DFT results

With LDA, we obtain for Mg2CdZnO4 (P4mm) (remark: doubtful: it includes the strain energy of another functional's geometry) a formation energy from the elements of -1.7 eV per atom.
With PBE, we obtain for Hf2Sn3O10 (No. 65) a formation energy from the elements of -2.3 eV per atom.
With WC, we obtain for Ba2ZrTiO6 (No. 123) (remark: doubtful: it includes the strain energy of another functional's geometry) a formation energy from the elements of -3.4 eV per atom.
Calculations on Pt5CdAs (No. 123) with PBE yield a formation energy from the elements of -0.2 eV per atom.
Calculations on FeCoPt2 (No. 225) with PET-OMat-S (machine-learned potential) (remark: not the ground state) yield a formation energy from the elements of 0.0 eV per atom.
Calculations on Nb2S3Se (No. 164) (P-3m1 chemical order, 20% hetero-pairs) with PBE+D3(BJ) yield a formation energy from the elements of -1.1 eV per atom.
With PET-OMAD-S (machine-learned potential), we obtain for Rb2TlBiCl6 (No. 225) a formation energy from the elements of -1.4 eV per atom.
With LDA, we obtain for zinc-blende GaN (F-43m) a formation energy from the elements of -0.7 eV per atom. As measured, GaN (P63mc) has a formation enthalpy of -160 kJ/mol (298 K, thermochemical tables).
With PBEsol, we obtain for NaEuHfWO6 (No. 216) a formation energy from the elements of -2.7 eV per atom.
With r2SCAN+D3(BJ), we obtain for Zn2BiBr (No. 160) (remark: doubtful: it includes the strain energy of another functional's geometry) a formation energy from the elements of -0.2 eV per atom.
With PBEsol, we obtain for AgInSTe (No. 24) a formation energy from the elements of -0.3 eV per atom.
Calculations on SnSi5Ge6 (No. 6) with r²SCAN yield a formation energy from the elements of 0.0 eV per atom.
Calculations on Si2CSn (No. 25) with PBE yield a formation energy from the elements of 0.5 eV per atom.
With PET-OMAD-S (machine-learned potential), we obtain for LaScPb (No. 139) a formation energy from the elements of -0.5 eV per atom.
With LDA, we obtain for Ge2CdZnO4 (No. 6) (remark: doubtful: it includes the strain energy of another functional's geometry) a formation energy from the elements of -1.2 eV per atom.
Calculations on MgCdZn2O4 (No. 6) with PBEsol yield a formation energy from the elements of -1.7 eV per atom.
With PET-MAD-S 1.6 (machine-learned potential), we obtain for Na3ScF6 (No. 14) a formation energy from the elements of -3.6 eV per atom.
With vdW-DF-cx, we obtain for In3GaP4 (No. 8) (remark: doubtful: it includes the strain energy of another functional's geometry) a formation energy from the elements of -0.2 eV per atom.
Calculations on LiPbTiH6 (No. 129) with PBE yield a formation energy from the elements of 0.1 eV per atom.
With LDA, we obtain for double perovskite Ba2NiWO6 (remark: doubtful: it includes the strain energy of another functional's geometry) a formation energy from the elements of -2.6 eV per atom.
With PBE, we obtain for PbZn2Se3 (Immm) (remark: doubtful: it includes the strain energy of another functional's geometry) a formation energy from the elements of -0.4 eV per atom.
With PBEsol, we obtain for WGeSi (No. 107) a formation energy from the elements of -0.2 eV per atom.
With PBE, we obtain for MoAl5 (P6322) a formation energy from the elements of -0.2 eV per atom.
Calculations on NbCr2Si6 (No. 21) with PBE yield a formation energy from the elements of -0.4 eV per atom.